First-principles data

layered hexagonal (held flat) ZnO, stress-free | DFT-LDA | lattice parameter a: 3.371 angstrom | c lattice parameter: 4.422 angstrom
anatase TiO₂ supercell of 12 formula units with 1 Ti replaced by Ca and 1 O vacancy, minimum-energy configuration among those tried, stress σ = 0, SG Cm, ideal anatase axes a ≤ b | DFT-LDA (remark: not checked against measurements) | lattice parameter a: 3.733 angstrom | b lattice parameter: 3.735 angstrom | unit cell parameter c: 9.833 angstrom | V/f.u.: 34.28 Å³ | maximum absolute deviation of the lattice angles α, β, γ from 90°: 0.3 deg
orthorhombic TaRhTe₄ in No. 31, c > b > a | r²SCAN (remark: without dispersion, so weakly bound layers or chains may lie too far apart) | lattice parameter a: 3.800 angstrom | b-axis lattice constant: 12.742 angstrom | unit-cell parameter c: 13.859 angstrom [experiment: a = 3.757, b = 12.548, c = 13.166 Å (powder XRD, on the paper's own axes)]
Be-doped rock-salt MgO (2 Be replacing Mg in 16 formula units), (001)-oriented film, +2% biaxial epitaxial strain, one SQS supercell, P1 symmetry, apc ≤ bpc | r²SCAN+rVV10 (remark: not checked against measurements) | lattice parameter a: 4.247 angstrom | b lattice parameter: 4.263 angstrom | unit cell parameter c: 4.113 angstrom | V/f.u.: 18.61 Å³ | maximum absolute deviation of the lattice angles α, β, γ from 90°: 0.6 deg
h-BN-like ZnO constrained to flat layers with 25% cation-site Mg forming continuous columns along [0001], Zn₃₆Mg₁₂O₄₈ supercell, zero stress | r²SCAN+rVV10 (remark: not checked against measurements) | lattice parameter a: 3.439 angstrom | c lattice parameter: 4.344 angstrom
w-GaN:Gd with Gd at 41.7% of cation sites, zero pressure, one Ga₂₈Gd₂₀N₄₈ SQS | GGA-PBEsol (remark: not checked against measurements) | lattice parameter a: 3.464 angstrom | c lattice parameter: 5.392 angstrom
polar orthorhombic (Pca21) ZrO₂ with Gd on 6.25% of the cation sites and compensating vacancies on 1.56% of the O sites, (001) film, biaxial strain ε = +1%, one quasi-random cation arrangement in a Zr₃₀Gd₂O₆₃ cell | DFT-LDA (remark: not checked against measurements) | lattice parameter a: 5.268 angstrom | unit-cell parameter b: 5.093 angstrom | c lattice parameter: 5.038 angstrom
8-formula-unit perovskite SrHfO₃ cell containing 2 N in place of O and 1 vacant O site, lowest-energy configuration found, zero stress, space group P1, pseudocubic axes with a ≤ b ≤ c | r²SCAN+rVV10 (remark: not checked against measurements) | lattice parameter a: 4.068 angstrom | b lattice parameter: 4.083 angstrom | unit cell parameter c: 4.105 angstrom | V/f.u.: 68.18 Å³ | average bond angle at anions shared by neighboring octahedra: 158.7 deg | maximum absolute deviation of the lattice angles α, β, γ from 90°: 0.3 deg